First-principles data

## Nb<sub>7</sub>Mg<sub>9</sub>O<sub>24</sub> [R3, #146], double counting: fixed, bands: r2scan, kelvin: 600
r²SCAN+DMFT at 600 K with a fixed double counting, paramagnetic results
paramagnet's gap by DMFT: 0.0 eV
paramagnet's largest lasting local moment along one axis by DMFT: 0.55 μB
largest instantaneous local moment along one axis by DMFT: 1.50 μB

## Cu3Co3Se8 [R-3m], (10-14) surface, no spin
r2SCAN meta-GGA results
surface energy: 0.7 J/m²

## B<sub>3</sub>NO<sub>6</sub> [P1, #1]
HSE06 hybrid DFT results
calculated band gap: 2.9 eV

## ZrPd<sub>2</sub>O<sub>6</sub> [P-31m, #162], NM calculation
r²SCAN+U results
volume: 11 Å³ per atom

## BeGe<sub>2</sub>Sb<sub>2</sub> [C2/m, #12]
r2SCAN meta-GGA results
density: 5.32 g/cm³
energy above competing phases: 25 meV/atom
cohesive energy: 3.31 eV/atom
states at Fermi level: 0.02 per eV per atom

## α-Sb<sub>2</sub>Te<sub>3</sub>
vdW-DF3-opt2 results
density: 6.39 g/cm³
energy above competing phases: -30 meV/atom
states at Fermi level: 0.00 per eV per atom
observed: density = 6.5 g/cm³ (300 K)

## Y<sub>4</sub>O<sub>5</sub> [Iba2, #45], NM calculation
r2SCAN meta-GGA results
density: 4.80 g/cm³
cohesive energy: 6.95 eV/atom

## Mn2B5 [P63/mmc]
r2SCAN meta-GGA results
formation energy: -0.2 eV per atom

## rock salt TiC
r2SCAN meta-GGA results
magnetic moment: 0.0 μB per atom

## CuMgMo2N3 [Pm]
r2SCAN meta-GGA results
calculated band gap: 0.0 eV

## Fe<sub>2</sub>Nb<sub>4</sub>Ge [Cmmm, #65]
r2SCAN meta-GGA results
shear modulus: 94 GPa
Young's modulus: 240 GPa

## FeO [P21/c]
r²SCAN+U results
lead of the best altermagnetic order over the best other: -18.5 meV per magnetic atom

## ScZr2NbFe8 [P3m1], (01-11) surface
r²SCAN+rVV10 results
surface energy: 2.7 J/m²

## NbNiAg<sub>3</sub>O<sub>5</sub> [P-1, #2]
r²SCAN+U results
formation energy: -1.4 eV per atom

## CuSiO<sub>3</sub> [P-1, #2]
r²SCAN+U+rVV10 results
calculated band gap: 2.2 eV
observed: CuSiO3 (dehydrated dioptase, R-3): band gap = 3.52 eV (powder, 300 K, UV-VIS reflectance)

## TmWO<sub>7</sub>P [Pm, #6]
r²SCAN+rVV10 results
volume: 14 Å³ per atom

## Zn<sub>2</sub>Mg<sub>2</sub>SiN<sub>4</sub> [Pca2<sub>1</sub>, #29]
r2SCAN meta-GGA results
density: 4.13 g/cm³
energy above competing phases: 54 meV/atom
cohesive energy: 4.11 eV/atom

## Al<sub>8</sub>RuFe<sub>3</sub> [P4<sub>2</sub>/mnm, #136]
r2SCAN meta-GGA results
magnetic moment: 0.0 μB per atom

## OsTi<sub>4</sub>La<sub>7</sub>O<sub>21</sub> [P-3c1, #165]
r²SCAN+U results
gain of a spin spiral over the lowest collinear order: 2.9 meV per magnetic atom
period of the spin spiral: 8 Å
angle from collinear of the spiral's nearest spins that turn: 60 °
twist of the spin spiral: 430 ° per nm

## Mo<sub>3</sub>B [Cmcm, #63], (010) facet
r2SCAN meta-GGA results
work function: 4.7 eV

## Ti4MnCo3 [Im-3m]
r2SCAN meta-GGA results
density: 6.66 g/cm³
energy above competing phases: 6 meV/atom
cohesive energy: 4.86 eV/atom
states at Fermi level: 0.53 per eV per atom

## CrScBa<sub>2</sub>N<sub>4</sub> [P-1, #2]
r2SCAN meta-GGA results
remark: the magnetic order is undecided
magnetic moment: 0.1 μB per atom

## FeGeS<sub>2</sub> [Pnma, #62]
r²SCAN+rVV10 results
largest atomic moment: 3.12 μB
magnetisation: 0.00 T
lead of parallel spins over the best other order: -128.7 meV per magnetic atom

## Co3Pd5 [P4/mmm], double counting: fixed, kelvin: 600
PBEsol+DMFT at 600 K with a fixed double counting, paramagnetic results
paramagnet's gap by DMFT: 0.0 eV
paramagnet's largest lasting local moment along one axis by DMFT: 1.90 μB
largest instantaneous local moment along one axis by DMFT: 2.01 μB

## Cu<sub>3</sub>PdP<sub>4</sub>O<sub>14</sub> [P-1, #2]
r²SCAN+rVV10 results
shear modulus: 38 GPa
Young's modulus: 95 GPa

## AlSr<sub>2</sub>AsO<sub>6</sub> [Fm-3m, #225]
HSE06 hybrid DFT results
calculated least direct gap: 3.26 eV
calculated band gap with spin-orbit coupling: 3.26 eV

## Ta<sub>2</sub>Hf<sub>2</sub>MgC<sub>2</sub> [R-3m, #166]
r2SCAN meta-GGA results
volume: 16 Å³ per atom

## Cr<sub>5</sub>B [Pmmn, #59]
r2SCAN meta-GGA results
largest atomic moment: 2.43 μB
magnetisation: 0.00 T
size of the spin polarisation at Fermi level: 0.00 %

## ZnNiSc<sub>4</sub> [F-43m, #216]
r2SCAN meta-GGA results
magnetic moment: 0.0 μB per atom

## GaLiS<sub>2</sub> [I-42d, #122]
r²SCANh results
calculated least direct gap: 3.50 eV
calculated band gap with spin-orbit coupling: 3.47 eV
density: 2.87 g/cm³
energy above competing phases: 59 meV/atom
observed: GaLiS2 (Pna21): band gap = 4.15 eV, density = 2.94 g/cm³ (calculated X-ray density); GaLiS2 (orthorhombic Pna21): band gap = 4.15 eV (single crystal, optical absorption)

## Sc<sub>2</sub>Ge [P-62m, #189]
r2SCAN meta-GGA results
largest atomic moment: 0.61 μB
magnetisation: 0.37 T
size of the spin polarisation at Fermi level: 69 %
lead of parallel spins over the best other order: 32 meV per magnetic atom

## SiSe [C2/m, #12]
r²SCAN+rVV10 results
formation energy: -0.3 eV per atom